Simulation summary

InAlO3 [P63/mmc] by PBEsol → volume 11.0 Å³ per atom
HgMg3S2Se2 [P3m1] by PBE → volume 25.9 Å³ per atom
Hf2CO2 [I4/mmm] by PBE+D3(BJ) → volume 15.3 Å³ per atom
GeBiSb3S7 [P3m1], at 1 GPa by r2SCAN+rVV10 → volume 23.3 Å³ per atom
CoNi3 [R-3m] by PET-OMat-S (machine-learned potential) → volume 10.8 Å³ per atom
Au2AlPbO4 [P-6m2], +3% biaxial strain in the (0001) plane by PBE → volume 14.8 Å³ per atom
Ba3HfZr2O9 [Cmmm] by MACE-MPA-0 (machine-learned potential) → volume 15.2 Å³ per atom
SnSiO₄ [C222₁, #20] by optB88-vdW (remark: doubtful: it relaxed to a cell whose proportions differ from the given one's by over 8%) → volume 14.2 Å³ per atom
La₄MgOS₆ [P6₃mc, #186], +1% uniaxial strain along [0001] by r2SCAN → volume 22.6 Å³ per atom
YNbO₄ [Cmmm, #65] by SevenNet-l3i5 (machine-learned potential) → volume 13.8 Å³ per atom; vs measured: YNbO4 (C2/c): volume = 12.22 Å³/atom (diffraction)
Ag2CuBr3 [P-3m1] by PET-MAD-S 1.6 (machine-learned potential) → volume 22.4 Å³ per atom
In₂PAs [Pm, #6] by r2SCAN → volume 27.1 Å³ per atom
ZnSO₄ [Pnma, #62] by PET-OMAD-S+D3(BJ) (machine-learned potential) → volume 11.2 Å³ per atom; vs measured: volume = 11.55 Å³/atom (diffraction)
HfZr3Si4 [Pmm2] by PBEsol → volume 17.6 Å³ per atom
Zn₄TeSe₃ [R3m, #160] by Stillinger-Weber (force field) → volume 24.3 Å³ per atom
PdAuSn4Sb4 [C222], +1.2% uniaxial strain along [010] by PBE → volume 26.7 Å³ per atom
Sn₂SSe [Pmn2₁, #31] by rev-vdW-DF2 → volume 25.9 Å³ per atom
GeSnSTe [P4/mmm, #123], at 1 GPa by r2SCAN → volume 25.5 Å³ per atom
InLiZnS₂ [I-4m2, #119] by WC → volume 19.7 Å³ per atom
Al2TaNbO8 [Cm], -2.4% biaxial strain in the (010) plane by SevenNet-l3i5 (machine-learned potential) → volume 11.8 Å³ per atom
Na₄SiCS₆ [C2, #5] by PBE → volume 22.8 Å³ per atom
γ''-FeN by r2SCAN (remark: doubtful) → volume 9.3 Å³ per atom; vs measured: volume = 9.99 Å³/atom (diffraction)
MoReS4 [P-6m2], at 1.5 GPa by PBE+D3(BJ) → volume 16.5 Å³ per atom
Pt₂Ge [P6₃/mmc, #194], at 15 GPa by SevenNet-0 (machine-learned potential) → volume 14.7 Å³ per atom